Computed values

When GaAl5P6 in P-4m2 (at 1 GPa) is calculated with DFT-r2SCAN (remark: doubtful: the differences between the cells may be largely numerical noise or rounding), the lowest zone-centre optic mode frequency (negative when imaginary) is 86.41 cm^-1.
We ran DFT-r2SCAN on monoclinic Ge2SbScSe5 in Cm and found that its lowest zone-centre optic mode frequency (negative when imaginary) is -32.86 cm^-1.
When monoclinic H3LiO2 in C2/m is calculated with SevenNet-0+D3(BJ) (machine-learned potential), the atomic volume is 7.4 Å3/atom. In experiments on it, the volume is 7.59 Å³/atom (diffraction).
When cubic AsLaPd in F-43m (lattice parameters set to LaPdSb values) is calculated with DFT-HSE06, the calculated smallest direct gap is 0.836 eV.
We ran PET-OMat-S (machine-learned potential) on orthorhombic Cd3SSeTe in Imm2 and found that its G_VRH is 15.12 GPa, its aggregate Young's modulus Y (VRH) is 40.63 GPa, its isotropic Poisson ratio (VRH) is 0.343, its longitudinal wave speed c_L in a polycrystal is 3.489 km/s, its polycrystalline shear wave velocity is 1.704 km/s and its Θ_D (elastic) is 182.2 K.
We ran DFT-HSE06 on orthorhombic AlRu2Sc2 in Immm and found that its atomic volume is 17.5 Å3/atom.
We ran TASK on tetragonal Hf4InRh in P4/mmm (+2.4% equibiaxial strain in (001), other strain components zero) and found that its electronic density of states near the Fermi level (within about 0.2 eV) is 0.527 states/eV per atom.
When M-type LuTaO4 in C2/c (-2.4% biaxial strain in the (001) plane, other dimensions held) is calculated with DFT-HSE06, the calculated smallest direct gap is 5.778 eV.
We ran DFT-HSE06 on tetragonal CaN2SrZn in I4mm and found that its calculated VBM–CBM gap is 1.70 eV.
When tetragonal Ag2CdS4Si in I-42m is calculated with DFT (LDA), the CBM effective mass is 0.16 m0.
We ran HSE12s on cubic InLiMoOs in F-43m and found that its bulk modulus B_0 is 197 GPa.
When Sn2HfO4 in P42/mbc is calculated with MACE-MPA-0 (machine-learned potential), the E_form is -2.37 eV atom⁻¹.